First-principles data

wurtzite AlN in P6_3mc, under biaxial strain of +1% in the (10-10) plane
functional: GLLB-SC
CBM effective mass: 0.32 mₑ

δ-HAlO2 in Pmn2_1, under biaxial strain of +3% in the (001) plane
functional: r²SCAN+rVV10
CBM effective mass: 0.39 mₑ

BeZnS2 in P6_3mc
functional: revTPSS
CBM effective mass: 0.40 mₑ

cubic Rb2S, +1.6% biaxial strain in (001), no Poisson relaxation
functional: PBE+D3(BJ)
CBM effective mass: 0.34 mₑ

GeSi3 in P3m1, under biaxial strain of +1.6% in the (0001) plane
functional: DFT (PBEsol)
remark: doubtful: the gap is so narrow that the bands may be inverted
CBM effective mass: 0.28 mₑ

c-BAs, +3% biaxial strain in (001), no Poisson relaxation
functional: PBE+D4
CBM effective mass: 0.31 mₑ

rock-salt BaTe, [110] axis strained uniaxially by +0.75%
functional: DFT (PBEsol)
remark: doubtful
CBM effective mass: 0.35 mₑ

wurtzite ZnS in P6_3mc
functional: DFT-LDA
CBM effective mass: 0.17 mₑ
lab value: electron mass = 0.28 m_e (experimental value quoted from Madelung's 1992 compilation)

BaCu2Se2 in I4/mmm, -0.5% biaxial strain in the (001) plane
functional: r²SCAN+SOC
CBM effective mass: 0.25 mₑ

ZnSiN2 in R3m, +0.75% biaxial strain in the (0001) plane
functional: PBE+D3(BJ)
CBM effective mass: 0.22 mₑ

InAl2P2As in I-4m2, lattice parameters set to InAl2P2Sb values
functional: mBJ
CBM effective mass: 0.15 mₑ

zinc-blende GaP in F-43m, 8 GPa
functional: WC
CBM effective mass: 0.31 mₑ
lab value: GaP (F-43m): electron mass = 0.25 m_e (n-type, cyclotron mass, B along [100], pulsed-field cyclotron resonance)

3C-SiC in F-43m, +2.4% uniaxial strain along [110]
functional: WC
remark: doubtful: differences from other cells or methods may come from unequal k-meshes, smearings or other settings
CBM effective mass: 0.30 mₑ
lab value: unstrained SiC (zincblende, F-43m): electron mass = 0.31 m_e

zinc-blende SiGe in F-43m, +1% biaxial strain in the (001) plane, other dimensions held
functional: GFN1-xTB (tight binding)
CBM effective mass: 0.32 mₑ

C in Fd-3m, [001] axis strained uniaxially by +1.6%
functional: PBE+D4
CBM effective mass: 0.40 mₑ
lab value: unstrained C (diamond, Fd-3m): electron mass = 0.386 m_e (single crystal, conductivity, time-resolved cyclotron resonance)

c-BP
functional: r²SCAN+SOC
CBM effective mass: 0.30 mₑ
lab value: electron mass = 0.67 m_e (zincblende, 300 K)